compound  symmetry  system  theory  remark  volume [Å³ per atom]  measured
B2Sc3N5  R3m  -  MACE-MPA-0 (machine-learned potential)  -  11.1  -
Ca2In4SO7  R3m  -  r2SCAN  -  15.1  -
Sr2STe  P4/mmm  -  PBEsol+D3(BJ)  -  30.5  -
PdNi2Ga  P4/mmm  +0.8% (110) biaxial strain  PBEsol  -  12.3  -
dititanium nitride  R-3m  -  PBEsol  -  12.2  Ti2N (I41/amd): volume = 12.58 Å³/atom (diffraction)
CsAgCl2  P4/nmm  -  optPBE-vdW  -  32.3  CsAgCl2 (Cmcm): volume = 29.84 Å³/atom (diffraction)
Ga2AlP2As  Imm2  +1% (010) biaxial strain  PBEsol  -  21.3  -
YTeO  Cmce  -  HSE06  -  20.6  -
LaIrZn  P-6m2  uniaxial strain ε = +2.4% along [1-100]  PET-MAD-S 1.6 (machine-learned potential)  -  21.8  -
Ta3MoSi2  Cmmm  -  PBEsol  -  15.6  -
MoNi3  Pm-3n  -  PBEsol  -  11.6  MoNi3 (Pmmn): volume = 11.90 Å³/atom (diffraction)
CsCl-type ScAl  -  -  PBEsol  -  18.7  -
1T-niobium diselenide  -  uniaxial strain ε = +0.75% along [1-100]  rVV10  -  22.8  unstrained NbSe2 (P-6m2): volume = 21.56 Å³/atom (diffraction)
SrZn2  Cmmm  -  LDA  doubtful: the cell's symmetry or starting geometry may have kept it from a lower structure  22.8  SrZn2 (Imma): volume = 24.28 Å³/atom (diffraction)
AlBP2  R3m  uniaxial strain ε = +2% along [0001]  r2SCAN  -  16.2  -
WMn2Pt  P4/mmm  uniaxial strain ε = -0.8% along [110]  PBEsol  -  12.9  -